First-principles data

## Mg4Rh3Ni in R-3m
PET-OMat-S (machine-learned potential) results
ΔE_f: -0.4 eV per atom

## BC8 Si
SCC-DFTB (tight binding) results
mean atomic volume: 19 A^3/atom
experiment: volume 18.26 Å³/atom (diffraction)

## CdPb2HgSTe3 in Pm
r²SCAN-L results
remark: doubtful: the cell and its end members may not have kept one structure
energy relative to the composition-weighted average of Cd3HgSTe3 and Pb3HgSTe3 in their Pm forms: 27.18 meV per atom

## Ge2CdS2Te in P3m1
r²SCAN results
ΔE_f: -0.2 eV per atom